Computed values

r2SCAN predicts that Ta3W (P4/nmm) has an enthalpy of formation of -0.05 eV per atom. r2SCAN+U predicts that Cu3MgGeTc3O12 (R3) has an enthalpy of formation of -1.56 eV per atom. r2SCAN gives GeMo2N4 (Aea2) an enthalpy of formation of -0.42 eV per atom. r2SCAN predicts that V3O4 (P2/c) has an enthalpy of formation of -2.51 eV per atom. r2SCAN gives VPd5Te (P4/mmm) an enthalpy of formation of -0.27 eV per atom. r2SCAN gives LaMgSi2 (Cmmm) an enthalpy of formation of -0.62 eV per atom. r2SCAN+rVV10 gives Ge3As6S (P4/mmm) an enthalpy of formation of 0.14 eV per atom. r2SCAN gives NaLi3S2 (P-3m1) an enthalpy of formation of -1.39 eV per atom. r2SCAN predicts that SrCa2BiN3 (P4mm) has an enthalpy of formation of -0.70 eV per atom. r2SCAN gives CrB-type NbB (Cmcm) an enthalpy of formation of -0.85 eV per atom. r2SCAN predicts that CoTi2WN5 (P-1) has an enthalpy of formation of -0.94 eV per atom. r2SCAN predicts that Cu2NbO4F (C2) has an enthalpy of formation of -1.85 eV per atom. r2SCAN predicts that SrCa2H6 (Pnma) has an enthalpy of formation of -0.66 eV per atom. r2SCAN+rVV10 predicts that Hg2ZnO3 (P63/mmc) has an enthalpy of formation of -0.66 eV per atom. r2SCAN+rVV10 predicts that PtSc2S4 (P-1) has an enthalpy of formation of -1.67 eV per atom. r2SCAN+U gives SrFeSiO4 (P1) an enthalpy of formation of -2.75 eV per atom. r2SCAN+rVV10 gives Nb2MoTe4 (P-1) an enthalpy of formation of -0.42 eV per atom. r2SCAN predicts that Sc4Mg3Ag3 (P4mm) has an enthalpy of formation of -0.17 eV per atom. r2SCAN+rVV10 gives Zn3HfS5 (P-6m2) an enthalpy of formation of -0.97 eV per atom. r2SCAN gives Y5Pt3 (Amm2) (no spin) an enthalpy of formation of -0.95 eV per atom. r2SCAN+rVV10 predicts that RhSiSe3Cl (Cm) has an enthalpy of formation of -0.71 eV per atom. r2SCAN+rVV10 gives VO2(M1) (P21/c) an enthalpy of formation of -2.68 eV per atom. In experiments on it, the formation enthalpy is -713 kJ/mol, or -2.46 eV/atom (298 K). r2SCAN predicts that Ba2GaO3 (P1) has an enthalpy of formation of -2.47 eV per atom. r2SCAN predicts that Al2HfN3 (P42/mmc) has an enthalpy of formation of -1.45 eV per atom. r2SCAN+rVV10 gives MgSc2TaS6 (Imma) an enthalpy of formation of -1.77 eV per atom. r2SCAN+rVV10 gives Ni4AlPSe4 (R3m) an enthalpy of formation of -0.48 eV per atom. r2SCAN predicts that GaRuO4 (Pnc2) has an enthalpy of formation of -1.46 eV per atom. r2SCAN gives VPO5 (C2/m) an enthalpy of formation of -2.22 eV per atom. As measured, VPO5 (phase not stated) has a formation enthalpy of -1658.5 kJ/mol, or -2.4556 eV/atom (298 K). r2SCAN predicts that BiRuO4 (C2/c) has an enthalpy of formation of -1.20 eV per atom. r2SCAN gives Heusler Co2MnGa (Fm-3m) an enthalpy of formation of -0.22 eV per atom. When Co2MnGa (Fm-3m) is measured, the formation enthalpy is -120 kJ/mol (powder, 298 K, high-temperature direct synthesis calorimetry). r2SCAN predicts that Ta12O11 (P4/mmm) has an enthalpy of formation of -2.01 eV per atom. r2SCAN gives CuCoSe2 (R3m) (no spin) an enthalpy of formation of -0.10 eV per atom.